Calculated properties

When InN (P63mc) is measured, the band gap is 0.7 eV (photoluminescence).
Q: What does DFT-PBE give for B1 InN (remark: doubtful: the gap is so narrow that the bands may be crossed or inverted)?
A: The calculated smallest direct gap is 0.830 eV.

Q: What does DFT-HSE06 give for a 2D sheet of NaSbBr$_4$ (using the AgSbBr$_4$ cell parameters)?
A: The calculated smallest direct gap is 2.976 eV.

In experiments on unstrained Bi2Te1.5S1.5 (alloy, R-3m), the band gap is 0.2 eV (ARPES at 10-80 K).
Q: What does PBE+D3(BJ) give for Bi4S3Te3 (R3m) (+4.5% biaxial strain in the (001) plane, other dimensions held)?
A: The calculated smallest direct gap is 0.356 eV.

Task: estimate the HSE06@PBE result for ordered RbCaAs$_{0.5}$Sb$_{0.5}$ (P4mm).
Answer: calculated smallest direct gap 2.151 eV

Task: estimate the DFT-PBEsol result for ordered Hf$_{0.5}$Zr$_{0.5}$SiO$_4$ (I$\bar{4}$m2) (-2.4% axial strain along [100] at fixed cross-section).
Answer: calculated smallest direct gap 5.348 eV

Task: estimate the HSE06@PBE result for Tl$_2$Na$_2$PBr (P4mm) (using the Cs$_2$Na$_2$PBr cell parameters).
Answer: calculated smallest direct gap 1.067 eV

Q: What does DFT-HSE06 give for TiPI (P3m1) (under 1 GPa)?
A: The calculated smallest direct gap is 1.546 eV.

Q: What does DFT-r2SCAN give for ordered In$_{0.25}$Ga$_{0.25}$Al$_{0.5}$N (P$\bar{4}$m2)?
A: The calculated smallest direct gap is 2.187 eV.

Task: estimate the HSE06@PBE result for In$_2$GeSiO$_7$ (Cm) (ε$_{biax}$ = -2% in the (001) plane).
Answer: calculated smallest direct gap 4.551 eV

Measurements on C (Fd-3m) find a smallest direct gap of 7.3 eV (ultraviolet reflectance with Kramers-Kronig analysis).
Task: estimate the TPSS result for cubic diamond (C).
Answer: calculated smallest direct gap 5.837 eV

Q: What does DFT (LDA) give for MoSeTe (P$\bar{3}$m1) (biaxially strained by +2.4% in the (0001) plane, cell otherwise fixed)?
A: The calculated smallest direct gap is 1.045 eV.

Q: What does HSE06@PBE give for Mg$_6$SnZnSe$_8$ (C2/m) (ε$_{biax}$ = -3% in the (001) plane)?
A: The calculated smallest direct gap is 2.097 eV.